First-principles data

ZrSnO4 (P2/c, monoclinic) by r²SCAN => volume 12 Å³/atom
Sr2NiRh (P21/m, monoclinic) by r²SCAN => volume 27 Å³/atom
CaZn2N2 (P-3m1, trigonal) by HSE => calculated lowest direct bandgap 1.95 eV; vs lab value: band gap = 1.9 eV (crystalline CaZn2N2, powder, 300 K, optical absorption)
Ba2HfO4 (I4/mmm, tetragonal) by QSGW with the vertex => vertex-corrected QSGW band gap 6.32 eV, lowest direct QP bandgap (QSGW incl. vertex correction) 6.55 eV
Mg7SiN6 (Ibam) by r²SCAN => bulk modulus B0 130 GPa
Li2PdCl4 (Cmce, orthorhombic) by HSE => calculated band gap Eg 2.6 eV
Rb2NaAsF6 (Fm-3m, cubic) by r²SCAN => shear modulus of elasticity 24 GPa, modulus of elasticity in tension 62 GPa
Hf3Se4 (P63/m, hexagonal), (12-31)-oriented surface by r²SCAN => surface energy γ 0.8 J m⁻²
ScAsO3 (R3m, rhombohedral) by AFQMC on cohesion (with the RPA's size correction) => AFQMC cohesive energy 5.608 eV/atom, fraction of the cohesive energy due to electron correlation 40 %
Y3VO6 (Ia-3, cubic) by r2SCAN+U => formation energy -3.5 eV/atom
Ba4Hf3O10 (I4/mmm, tetragonal) by HSE => calculated band gap Eg 5.2 eV
FeAlCrO4 (Imma, orthorhombic) by r²SCAN => calculated band gap Eg 0.8 eV
Ba3FeSbO7 (Cmcm, orthorhombic) by r2SCAN+U => volume 15 Å³/atom
Mn3Pt (P63/mmc), (10-10) surface by r²SCAN => surface energy γ 1.7 J m⁻²
SrWN3 (P21/c) by HSE => calculated lowest direct bandgap 2.43 eV
CdCr2Te4 (Fd-3m) by r²SCAN => shear modulus of elasticity 23 GPa, modulus of elasticity in tension 60 GPa